First-principles data

alpha-ThSi2-type LaGe2 (I41/amd) by DFT-PBEsol (remark: without LO-TO splitting) → highest optical phonon frequency at Γ 219 cm^-1
Cu2Te2Se (No. 12), with the lattice vectors of Ag2Te2Se by DFT-PBEsol (remark: without LO-TO splitting) → highest optical phonon frequency at Γ 130 cm^-1
manganese disilicide (MnSi2) (No. 181), with the lattice vectors of VSi2 by DFT-PBEsol (remark: without LO-TO splitting) → highest optical phonon frequency at Γ 422 cm^-1
AgGa7 (No. 225) by DFT-r2SCAN (remark: without LO-TO splitting) → highest optical phonon frequency at Γ 157 cm^-1
In4N2PAs (No. 82) by DFT-PBEsol (remark: without LO-TO splitting) → highest optical phonon frequency at Γ 502 cm^-1
Bi4P2S3 (No. 164) by DFT (LDA) (remark: without LO-TO splitting) → highest optical phonon frequency at Γ 269 cm^-1
Ba2IrZnN (No. 123) by HISS+SOC (remark: without LO-TO splitting) → highest optical phonon frequency at Γ 807 cm^-1
germanium dioxide (GeO2) (No. 62) by DFT-PBEsol (remark: without LO-TO splitting) → highest optical phonon frequency at Γ 808 cm^-1; vs expt.: GeO2 (rutile, P42/mnm): highest zone-centre phonon = 870 cm⁻¹ (single crystal, nonpolarized backscattering Raman)
TiWSi4 (No. 22) by DFT-PBEsol (remark: without LO-TO splitting) → highest optical phonon frequency at Γ 453 cm^-1
KTaO3 (Pm-3m), +1% uniaxial strain along [111] by PET-OMAD-S (machine-learned potential) (remark: without LO-TO splitting) → highest optical phonon frequency at Γ 527 cm^-1; vs expt.: unstrained KTaO3 (Pm-3m): highest zone-centre phonon = 543 cm⁻¹ (powder, 300 K, infrared reflectivity)
lanthanum niobate (LaNbO4) (No. 13) by PET-OMAD-S (machine-learned potential) (remark: without LO-TO splitting) → highest optical phonon frequency at Γ 749 cm^-1; vs expt.: LaNbO4 (monoclinic fergusonite, C2/c): highest zone-centre phonon = 803.4 cm⁻¹ (powder, 300 K, Raman spectroscopy)
CrCo2Zn (No. 225) by DFT-r2SCAN (remark: without LO-TO splitting) → highest optical phonon frequency at Γ 259 cm^-1
RbAgCl2 (P4/nmm) by DFT-HSE06 (remark: without LO-TO splitting) → highest optical phonon frequency at Γ 219 cm^-1
CdHg4Se3Te2 (No. 44), (001) in-plane biaxial strain of +0.8% by Stillinger-Weber (force field) (remark: without LO-TO splitting) → highest optical phonon frequency at Γ 230 cm^-1
barium carbide (BaC2) (No. 12) by vdW-DF3-opt1 (remark: without LO-TO splitting) → highest optical phonon frequency at Γ 1864 cm^-1; vs expt.: BaC2 (I4/mmm): highest zone-centre phonon = 1833 cm⁻¹ (Raman)
Ba2ScO3 (No. 71) by DFT-HSE06 (remark: without LO-TO splitting) → highest optical phonon frequency at Γ 464 cm^-1
YCrF6 (R-3), -4.5% biaxial strain in the (0001) plane, other dimensions held by DFT-r2SCAN (remark: without LO-TO splitting) → highest optical phonon frequency at Γ 627 cm^-1
CaY2O4 (No. 63) by r²SCAN+D3(BJ) (remark: without LO-TO splitting) → highest optical phonon frequency at Γ 611 cm^-1
In2GaAlP3Sb (No. 8), (001) in-plane biaxial strain of -1% by DFT-PBEsol (remark: without LO-TO splitting) → highest optical phonon frequency at Γ 389 cm^-1
CuIn2 (No. 140), with the lattice vectors of AuIn2 by DFT-HSE06 (remark: without LO-TO splitting) → highest optical phonon frequency at Γ 123 cm^-1
lithium indium telluride (LiInTe2) (No. 166) by PET-MAD-S 1.6 (machine-learned potential) (remark: without LO-TO splitting) → highest optical phonon frequency at Γ 237 cm^-1
WIr2Cu (No. 139) by PET-OMat-S (machine-learned potential) (remark: without LO-TO splitting) → highest optical phonon frequency at Γ 208 cm^-1
Zr7Cr (No. 65) by SevenNet-0 (machine-learned potential) (remark: without LO-TO splitting) → highest optical phonon frequency at Γ 140 cm^-1
rhombohedral potassium niobate, +1.5% axial strain along [1-100] at fixed cross-section by DFT-PBEsol (remark: without LO-TO splitting) → highest optical phonon frequency at Γ 568 cm^-1; vs expt.: unstrained KNbO3 (R3m): highest zone-centre phonon = 600 cm⁻¹ (A1(TO) frequency)